crystal & symmetry & case & measured & functional & remark & result \\
\hline
MgSnN2 & P3m1 & neutral Mg vacancy, under -2% of biaxial strain in the (0001) plane, 36-atom cell & undoped MgSnN2 (alloy, Fm-3m): band gap 2.3 eV & PBE0 & doubtful: the moment doesn't fit the electron count, so bands are partly filled on this k-mesh & theoretical largest Eg near the Fermi energy 0.718 eV; theoretical HOMO-LUMO gap 0.000 eV; total magnetic moment per cell 2.25 Bohr magnetons; highest spin moment of any atom 0.477 Bohr magnetons \\
(100) rutile CrO2 surface & - & 4.4 Å film & - & MACE-MPA-0 (machine-learned potential) & - & γ_surf 0.96 J m-2 \\
(100) WTa surface & Cmmm, orthorhombic & 8.0 Å film & - & PBE & doubtful: it includes the strain energy of another functional's geometry & γ_surf 3.47 J m-2 \\
demicheleite-(Cl) (BiSCl) & Pnma, orthorhombic & neutral chlorine vacancy, 24-atom cell & - & PBE+D3(BJ) & doubtful & total magnetic moment per cell 0.333 Bohr magnetons; highest spin moment of any atom 0.028 Bohr magnetons \\
CdMgTe2 & P3m1, trigonal & - & - & LDA & doubtful: it includes the strain energy of another functional's geometry & ΔHf -0.53 eV/atom \\
BiSn4Ga2Au4Sb & P-42m, tetragonal & - & - & RPBE+SOC & doubtful: it includes the strain energy of another functional's geometry & formation energy referenced to the P-4m2 phases of Au2GaSn2Sb and Au2GaSn2Bi -0.069 meV atom⁻¹ \\
MoSeTe & P63mc, hexagonal & - & - & LDA & - & elastic tensor component C13 14.84 GPa; elastic tensor component C33 54.96 GPa; elastic tensor component C44 20.79 GPa; Poisson's ratio (Voigt–Reuss–Hill average) 0.209 \\
(11-20) Pb2SeTe surface & R-3m, rhombohedral & 4.4 Å film & - & HSE03 & - & IP 4.94 eV \\
(100) SnSi2 surface & I41/amd, tetragonal & 6.1 Å film, hydrogen-capped & - & RPBE & - & E_vac − E_CBM 3.39 eV \\
(100) Mg4HgTe5 surface & I-4, tetragonal & 5.1 Å film & - & r2SCAN & - & γ_surf 0.49 J m-2 \\
wurtzite GaN & P63mc & neutral N vacancy, 36-atom cell, Ga-rich & - & SevenNet-0 (machine-learned potential) & - & defect formation energy 3.37 eV \\
monoclinic As2Te3 & - & two-dimensional structure, 1 layer & - & r2SCAN+D3(BJ) & - & electron effective mass 0.13 mₑ \\